PET-OMAD-S (machine-learned potential) predicts that BrClRb₂ (P4/mmm, tetragonal) has a shear sound speed (polycrystalline) of 1.557 km/s and a Debye temperature from elastic constants of 154.0 K.
When unstrained InP (F-43m) is measured, the volume is 25.03 Å³/atom (diffraction). GFN1-xTB (tight binding) predicts that zinc-blende InP ((001) in-plane biaxial strain of +1.5%) has an atomic volume of 27.0 Å³ per atom.
PET-OMAD-S (machine-learned potential) gives Mg₂SeTe (Cm, monoclinic) a G_VRH of 12.13 GPa, an E_Hill of 32.93 GPa, a highest Γ-point phonon frequency of the simulation cell of 288.1 cm^-1, a mixing energy relative to MgTe and MgSe in the P63mc structure of 16.9 meV atom⁻¹, a polycrystalline Poisson's ratio ν (Hill average) of 0.357 and a vL (polycrystal) of 3.905 km/s.
WC predicts that C₃TaZr₂ (I4/mmm, tetragonal) has a N(E) within ~0.2 eV of EF of 0.238 states/eV per atom.
PBEsol predicts that TiRu2Al (P4/mmm) has a bulk resistivity at room temperature of 10.6 μΩ-cm.
When Br6Cs2Te (Fm-3m) is measured, the optical gap is 1.9 eV (powder, absorption edge). HSE06@PBE predicts that vacancy-ordered double perovskite Br₆Cs₂Te has a calculated energy band gap of 2.69 eV.
Measurements on Sn (α, Fd-3m) find a band gap of 0.0 eV (300 K). PBEsol gives bct Sn (I4/mmm) a calculated energy band gap of 0.00 eV.
PBEsol predicts that CuAl3 (Pm-3m) has a lattice parameter a of 3.895 Å, a mass density of 4.060 g/cm³ and a mean nearest-neighbour distance of 2.754 Å.
Experiment gives unstrained SiO2 (α-quartz, P3121) a band gap of 8.9 eV. PBE+D3 gives alpha-quartz SiO2 (P3121) (-1.5% biaxial strain in the (0001) plane) a calculated energy band gap of 5.85 eV.
PET-MAD-S 1.6 (machine-learned potential) gives GaAl2AsSb2 (Cm) an E_f of -0.34 eV/atom.
PBEsol gives HT-CoLiO₂ ((0001) in-plane biaxial strain of +1.5%) an E_strained − E_unstrained of 4.355 meV atom⁻¹ and a mean in-plane stress σ∥ (positive = tensile) of 6.218 GPa.
Experimentally, BO4P (I-4) at ambient pressure has a volume of 10.38 Å³/atom (diffraction). PBEsol gives cristobalite-type BO₄P (I4̄, tetragonal) (pressure: 3 GPa) an atomic volume of 10.1 Å³ per atom.
In experiments on Al0.5In0.5N (alloy, wurtzite, P63mc), the optical gap is 2.56 eV (film, sputtered on sapphire, degenerate n-type 10^20-10^21 cm-3, Burstein-Moss shifted). PBEsol gives AlInN₂ (R3̄m, rhombohedral) ((0001) biaxial strain, ε∥ = +2%, ε⊥ = 0) a calculated minimum vertical band gap of 1.974 eV.
As measured, BeTe (F-43m) has a C11 of 89 GPa (film, Raman frequencies of folded acoustic phonons). PBEsol gives zinc-blende BeTe a G_VRH of 41.23 GPa, an E_Hill of 100.9 GPa, a C11 of 101.2 GPa, a C12 of 40.55 GPa and a C44 of 50.64 GPa.
Stillinger-Weber (force field) gives CdSe₂Zn (P4̄m2, tetragonal) an atomic volume of 25.1 Å³ per atom.
SCAN gives cubic Br₃CsGe (keeping the CsCdBr₃ lattice) a hole effective mass (harmonic mean over directions) of 0.059 m₀.